PET-OMat-S (machine-learned potential) gives Ce2N2S in P-3m1 a formation energy of -1.8 eV/atom. r2SCAN+SOC predicts that cadmium mercury thallium chloride (CdHg₃Tl₄Cl₄) in I-42m, tetragonal has a density of states within about 0.4 eV of the Fermi energy of 0.082 states/eV per atom. DFT-LDA gives PtS in P42/mmc (+2% uniaxial strain along [100]) a mean atomic volume of 18 Å^3/atom. Measurements on unstrained PtS (P42/mmc) find a volume of 18.36 Å³/atom (diffraction). HSE gives gallium orthoniobate (GaNbO₄) in I-4, tetragonal (remark: doubtful: it includes the strain energy of another functional's geometry) a formation energy of -2.5 eV/atom. HSE gives CaLaCu in Cmcm a lowest optical-branch frequency at the BZ center (negative for an imaginary mode) of 46.79 cm-1. DD-PBE0 predicts that rubidium scandium selenide (RbScSe₂) in R-3m, rhombohedral has a calculated bandgap of 2.4 eV. AM05 gives V2Rh3 in Immm a formation energy of -0.4 eV/atom. r2SCAN+D3(BJ)-ATM gives ordered AlAs₀.₈Sb₀.₂ in I-4m2, tetragonal a mean atomic volume of 24 Å^3/atom. GGA-PBEsol gives thallium copper oxide (TlCu₃O₂) in P2, monoclinic a lowest optical-branch frequency at the BZ center (negative for an imaginary mode) of 22.58 cm-1. PET-MAD-S 1.6 (machine-learned potential) gives francium silver bismuth bromide (Fr₂AgBiBr₆) in Fm-3m, cubic a Voigt–Reuss–Hill shear modulus of 9.47 GPa, a Young's modulus (Voigt–Reuss–Hill average) of 25.38 GPa, a C11 of 45.71 GPa, a C12 of 17.02 GPa, a C44 of 7.12 GPa and a max. Γ phonon freq. (computed cell) of 178.5 cm-1. HSE gives Ag2InAlS2Se2 in C2 a mean atomic volume of 25 Å^3/atom. r²SCAN gives NiAg₅ intermetallic in Cmmm, orthorhombic a density of states within about 0.2 eV of the Fermi energy of 0.357 states/eV per atom.